BaSr3Cu4Sb4 (space group #12) by HSE -> heat of formation -0.86 eV atom⁻¹
Rb2Li2CaZnSe4 (space group C222) by r²SCAN -> ρ 3.632 g/cm^3, average nearest-neighbour interatomic distance 2.773 Å, a-axis lattice constant 6.219 Å, cell parameter along the b axis 14.26 Å, unit-cell parameter c 6.248 Å, average Ca-site bond length (4 nearest neighbors) 2.776 Å
LaPtIn3 (space group #107), -1% biaxial strain in the (001) plane by GGA-PBEsol -> N(E) within ~0.2 eV of EF 0.467 states/eV per atom
LiGaC (space group F-43m) by HSE -> calculated energy gap 1.67 eV
Pd5In (space group P-6m2) by optPBE-vdW -> N(E) within ~0.2 eV of EF 1.594 states/eV per atom
Cu2Au2SnPbO4 (space group C2) by r²SCAN (remark: without LO-TO splitting) -> highest-frequency Γ mode without LO–TO splitting 565 cm⁻¹
MgHg4O5 (space group #87), on the lattice of MgCd4O5 by DFT-LDA -> N(E) within ~0.2 eV of EF 0.255 states/eV per atom
HgZnSeS (space group Cc), -2.4% uniaxial strain along [010] by HSE -> cell volume per atom 24.1 Å³/atom
Cs3LaY2S6 (space group #8), on the lattice of Cs3LaSc2S6 by r²SCAN -> lowest zone-centre optic mode frequency (negative when imaginary) 63.89 cm⁻¹, average electronic part of the relative permittivity 4.726, static refractive index n(0) averaged over directions 2.174
Si5C3Ge2 (space group #119), -0.8% biaxial strain in the (001) plane by HSE -> N(E) within ~0.2 eV of EF 0.141 states/eV per atom, average in-plane stress (tensile positive) -1.583 GPa
GeAs4STe6 (space group #164) by r2SCAN+rVV10 -> cell volume per atom 26.7 Å³/atom
Cs2AlCl5 (space group #123) by PET-MAD-S 1.6 (machine-learned potential) -> heat of formation -2.10 eV atom⁻¹
LaAgIn5 (space group P4/mmm) by HSEsol -> calculated energy gap 0.00 eV
BaAg5 (space group #191) by OFR2 -> heat of formation -0.16 eV atom⁻¹
NiAs-type IrSn (space group P63/mmc), +1.5% biaxial strain in the (11-20) plane by HSE -> cell volume per atom 19.4 Å³/atom; vs observed: unstrained IrSn (P63/mmc): volume = 19.05 Å³/atom (diffraction)
GeSi10C (space group #156), -2% biaxial strain in the (0001) plane by MACE-MPA-0 (machine-learned potential) -> lowest zone-centre optic mode frequency (negative when imaginary) 58.00 cm⁻¹
Pb3Hf2TiO9 (space group #156) by HSE -> calculated Eg^dir 4.011 eV
TaW3Mo4 (space group #25) by vdW-DF2 -> cell volume per atom 17.5 Å³/atom
BaAl4 (space group #139) by WC -> N(E) within ~0.2 eV of EF 0.278 states/eV per atom
CaMgH2N2 (space group #58) by r²SCAN -> directional harmonic mean hole mass ⟨1/mh*⟩⁻¹ 0.609 m_0, maximum zone-centre phonon frequency ω_max of the modelled cell 3308 cm⁻¹
Sn2Si3C3 (space group #6), +1% biaxial strain in the (100) plane by r²SCAN (remark: without LO-TO splitting) -> highest-frequency Γ mode without LO–TO splitting 994 cm⁻¹
Sr4Pd4Sb3As (space group #44) by GGA-PBEsol -> cell volume per atom 25.7 Å³/atom
BaSr5Si2O10 (space group #42), -2.4% biaxial strain in the (001) plane by GGA-PBEsol -> εs 20.7
CsRbH2Br4 (space group I422) by GGA-PBEsol -> VRH shear modulus G 5.27 GPa, VRH-averaged elastic modulus E 13.69 GPa, elastic stiffness constant C11 18.57 GPa, elastic stiffness constant C12 11.03 GPa, elastic stiffness constant C13 7.48 GPa